[DFT-PBEsol] B19 MoIr (Pmma), -1% uniaxial strain along [010]: average volume per atom = 14.5 Å³ per atom; vs experimental value: unstrained MoIr (Pmma): volume = 14.64 Å³/atom (diffraction)
[DFT-HSE06] monoclinic HfSSe (P2/m, #10), biaxially strained by +0.75% in the (100) plane: computed electronic band gap = 1.20 eV
[DFT-PBEsol] hexagonal ordered CdS0.5Se0.5 (P63mc, #186) (remark: without LO-TO splitting): highest phonon wavenumber at q = 0 (without LO–TO splitting) = 287 cm^-1
[DFT (LDA)] cubic Cu2Se (Pn-3m, #224): lattice parameter a = 5.091 angstrom, mass density = 5.185 g cm⁻³, nearest-neighbor distance averaged over all atoms = 2.205 angstrom; vs experimental value: Cu2Se (cubic, Fm-3m): density = 6.71 g/cm³
[DFT (LDA)] LaYAl2O6 (I-42m), -3.6% uniaxial strain along [100], other dimensions held: conduction-band effective mass = 0.62 m_0
[DFT-PBE] orthorhombic SrAl2ZrO6 (Imm2, #44), P = 3 GPa: lattice parameter a = 5.330 angstrom, lattice constant b = 7.463 angstrom, unit-cell parameter c = 5.249 angstrom, mass density = 5.230 g cm⁻³, nearest-neighbor distance averaged over all atoms = 1.964 angstrom, shortest bond length from Al to its first coordination sphere = 1.847 angstrom
[EAM (force field)] L12 Cu3Ag (Pm-3m, #221), biaxially strained by -1% in the (001) plane: average volume per atom = 13.2 Å³ per atom
[DFT-PBEsol] monoclinic MgZn2O3 (C2/m, #12), ordered C2/m structure with 50% unlike-atom pairs: formation energy from the elements = -1.83 eV atom⁻¹
[DFT-PBEsol] trigonal Sn7Si5 (P3m1, #156), +1.2% strain applied along the [11-20] axis: average Poisson strain = -0.373 %
[PET-OMAD-S (machine-learned potential)] InGa4N3As2 (R3m): formation energy from the elements = -0.13 eV atom⁻¹
[DFT-PBEsol] monoclinic Ga2ScIn3N6 (C2, #5): average volume per atom = 11.4 Å³ per atom
[SevenNet-l3i5 (machine-learned potential)] CaF2-type NiSi2, biaxially strained by -1% in the (111) plane: strain-induced change in total energy = 0.930 meV atom⁻¹, ⟨σ_∥⟩ (tension positive) = -1.084 GPa
[DFT (LDA)] tetragonal MnFePt6 (P4/mmm, #123): total magnetic moment per atom = 1.06 μB per atom
[MACE-MPA-0 (machine-learned potential)] hexagonal ScTi6Nb (P-6m2, #187), +4.5% [1-100]/[0001] shear strain: strain-induced change in total energy = 3.547 meV atom⁻¹, shear stress = 1.404 GPa
[DFT-PBEsol] tetragonal Co2NiCu2Al5 (P4mm, #99): total magnetic moment per atom = 0.07 μB per atom
[MACE-MPA-0+D3(BJ) (machine-learned potential)] CuAlTi2O6 (R3), -2% uniaxial strain along [1-100]: lowest Γ-point phonon frequency excluding acoustic modes (imaginary reported as negative) = 83.74 cm^-1
[DFT-PBEsol] zinc-blende CdTe (F-43m, #216): average volume per atom = 34.2 Å³ per atom; vs experimental value: volume = 34.01 Å³/atom (diffraction)
[DFT-PBEsol] orthorhombic Ti3Nb2VN6 (Amm2, #38), biaxially strained by +3% in the (001) plane: computed electronic band gap = 0.00 eV
[DFT-PBEsol] hexagonal ordered NaBeAs0.5Sb0.5 (P-6m2, #187): conduction-band effective mass = 0.45 m_0
[DFT-PBEsol] orthorhombic Co3Pd (Imm2, #44), -1% strain applied along the [100] axis: lattice parameter a = 2.543 angstrom, lattice constant b = 8.209 angstrom, unit-cell parameter c = 4.410 angstrom, mass density = 10.22 g cm⁻³, nearest-neighbor distance averaged over all atoms = 2.482 angstrom, shortest bond length from Pd to its first coordination sphere = 2.511 angstrom
[MACE-MPA-0 (machine-learned potential)] tetragonal NaLaZr2O6 (I-42m, #121): formation energy from the elements = -3.27 eV atom⁻¹
[DFT (LDA)] orthorhombic ordered In0.5Al0.5Sb (Pmc21, #26): computed electronic band gap = 0.40 eV
[DFT-PBE] RuPtPdNi (Pmmm), +4.5% shear strain between [001] and [010]: D(E) averaged from about 0.2 eV below to about 0.2 eV above E_F = 1.508 states/eV per atom
[DFT-PBE] monoclinic ordered Rb0.5K0.5LaTe2 (C2/m, #12), +0.5% strain applied along the [001] axis: distance from potassium to the furthest atom in its first coordination sphere = 3.656 angstrom, average Poisson strain = -0.141 %